Simulation summary

According to HSE06, Sc2CuAlO5 in P3m1 has a theoretical energy band gap of 1.46 eV.
At the WC level, VAu in #123 shows a density of states N(E) averaged over approximately EF ± 0.2 eV of 1.271 states/eV per atom and an avg. Fermi velocity vF of 3.413 10⁵ m/s.
According to N12, La3CuSiSe7 in P63 (remark: doubtful: it includes the strain energy of another functional's geometry) has a formation enthalpy of -1.42 eV per atom.
At the LDA level, PdCo3 in #194 (spins 120° order) shows a magnetic moment of 0.00 μB per atom.
According to SevenNet-l3i5 (machine-learned potential), Fe5PtPd3Ni in #99 (-0.5% biaxial strain in the (100) plane) has a total energy per atom referenced to zero strain of 0.500 meV atom⁻¹ and a mean in-plane stress σ∥ (positive = tensile) of -1.166 GPa.
At the PBEsol level, tetragonal CsAuBr3 perovskite in #139 shows a theoretical direct gap Eg,dir of 0.398 eV. Measurements on it find a band gap of 1.6 eV (optical measurement).
According to MACE-MPA-0 (machine-learned potential), Cs2YbBrCl3 in #65 has a vt (polycrystal) of 1.568 km/s and a Debye temperature from elastic constants of 154.1 K.
According to AM05, ε-Ti2N in #136 (-4.5% uniaxial strain along [001]) has a V/N of 11.7 Å^3/atom. In the lab, unstrained Ti2N (P42/mnm) shows a volume of 12.37 Å³/atom (diffraction).
According to LDA, Ce2AsCl2I in #99 (+3% uniaxial strain along [001]) has a density of states N(E) averaged over approximately EF ± 0.2 eV of 3.747 states/eV per atom, a spin polarisation of the electronic states near the Fermi level of 96.72 % and a max. atomic spin moment ms of 0.997 μ_B.
At the PBEsol level, VMnFe4 in #216 (remark: doubtful) shows a density of states N(E) averaged over approximately EF ± 0.2 eV of 1.184 states/eV per atom, a spin polarisation of the electronic states near the Fermi level of -20.47 %, a Voigt–Reuss–Hill shear modulus of 101.3 GPa, an aggregate Young's modulus Y (VRH) of 254.7 GPa, a stiffness matrix element C11 of 279.9 GPa and a stiffness matrix element C12 of 122.0 GPa.
At the r2SCAN+rVV10 level, Fe5Si in P-3m1 (+1% biaxial strain in the (0001) plane) (remark: doubtful) shows a V/N of 11.5 Å^3/atom.
At the PBEsol level, AgCu4PtSn2 in #25 shows a theoretical energy band gap of 0.00 eV.